Calculated properties

r²SCAN predicts that alpha-BW in I4₁/amd has an atomic volume of 10.3 Å3/atom. When it is measured, the volume is 10.27 Å³/atom (diffraction). DFT-LDA predicts that As₂CsMg₄Sb in P4/mmm has a directional harmonic mean hole mass ⟨1/m_h*⟩⁻¹ of 0.456 m0. SevenNet-0 (machine-learned potential) gives Au₂Mn in C2/m (remark: doubtful: it relaxed to a cell whose proportions differ from the given one's by over 8%) an atomic volume of 17.0 Å3/atom. r²SCAN gives Co₃Ni₃W₂ in R32 (+1.5% biaxial strain parallel to (0001)) an atomic volume of 11.8 Å3/atom. SCAN predicts that In3PAsSb in Pm (-1.2% uniaxial strain along [100]) has an optical reflectivity at a wavelength of 589 nm of 39.72 %, a refractive index at 589 nm of 3.966, a refractive index at 193 nm of 1.022 and an imaginary refractive index (193 nm) of 2.310. rVV10 gives C₃H₁₂InN in R3m a conduction-band effective mass of 1.75 m0. HSE gives Fe6IrSi in R-3m a ΔE_f of -0.22 eV per atom. r²SCAN+D3(BJ) gives C₃H₅Br₅NNb in Pna2₁ (lattice fixed to that of C₃H₅Cl₅NNb) a lowest optical-branch frequency at the BZ center (negative for an imaginary mode) of 13.85 cm-1. r²SCAN+D3(BJ) predicts that Bi₂O₄Sr in C2/m (-2% biaxial strain parallel to (100)) has an atomic volume of 17.4 Å3/atom. GGA-PBEsol predicts that Mg6MnO8 in Fm-3m has a shear modulus (VRH average) of 107.7 GPa, an E_Hill of 259.9 GPa, a C11 of 274.6 GPa, a C12 of 84.31 GPa, a C44 of 116.9 GPa and a largest local spin magnetic moment μ_spin of 2.749 μ_B. r²SCAN gives epsilon-FeSi-type NiSi (shear strain of +4.5% between the [001] and [110] directions) a DOS near E_F (about ±0.2 eV) of 0.309 states/eV per atom, a strain energy E_s of 5.324 meV atom⁻¹ and a shear stress σ_s of 3.162 GPa. HSE gives PSb in C2/m (under an applied pressure of 2 GPa) a calculated VBM–CBM gap of 0.00 eV.